Simulation summary

1. ordered SrCd₀.₅Zn₁.₅P₂ (No. 6): r²SCAN energy of formation -0.80 eV per atom
2. STi (No. 194), compare: structure: PBEsol volume in PBEsol 14.26 Å³ per atom, formation energy in PBEsol -1.590 eV per atom [lab value: volume = 15.18 Å³/atom (diffraction), formation enthalpy = -1.4093 eV/atom (NiAs type, 298 K)]
3. OsSeS (Pmn21): r²SCAN density 9.79 g/cm³, energy above competing phases 40 meV/atom, cohesive energy 4.88 eV/atom
4. ε-In₂S₃: r²SCAN+rVV10 static permittivity 18.1 [lab value: In2S3 (β, I41/amd): static permittivity = 13.5 (300 K, n-type)]
5. TlI2 (P-1): r²SCAN+rVV10 energy of formation -0.45 eV per atom
6. Cr₂NiS₂Se₂ (No. 12): r²SCAN+rVV10 largest atomic moment 2.78 μB, magnetisation 0.00 T, lead of parallel spins over the best other order -57 meV per magnetic atom
7. CaHg₄La (No. 191): anisotropic Eliashberg theory in PBEsol superconducting temperature by anisotropic Eliashberg theory 0.8 K
8. Cs2AgPdCl5 (P4/mmm): HSE06 net moment 0.00 μB per atom
9. Al₂Y (No. 194), wavelength: 633, thickness: 10: PBEsol, for the best-conducting or the mean polarisation energy of the lowest plasmon for the best-conducting or the mean polarisation 14.02 eV
10. AsCl₆Rb (No. 148): r²SCAN+rVV10 net moment 0.00 μB per atom
11. Ca2Hg2Te (R-3m): r²SCAN root-mean-square Fermi velocity 5.77 10⁵ m/s, ratio of the middle to the lowest plasma frequency 1.0
12. BaCuP₃Si₂ (No. 11): r²SCAN density 3.80 g/cm³, energy above competing phases 9 meV/atom, cohesive energy 4.22 eV/atom
13. ClZr (No. 166): vdW-DF3-opt2 net moment 0.00 μB per atom
14. LaO₆SbTi (No. 149): r²SCAN density 5.48 g/cm³, energy above competing phases 8 meV/atom, cohesive energy 5.98 eV/atom
15. SrHg2F4 (R-3m): r²SCAN net moment 0.00 μB per atom
16. P₂S₆Th (No. 84): r²SCAN+rVV10 energy of formation -0.99 eV per atom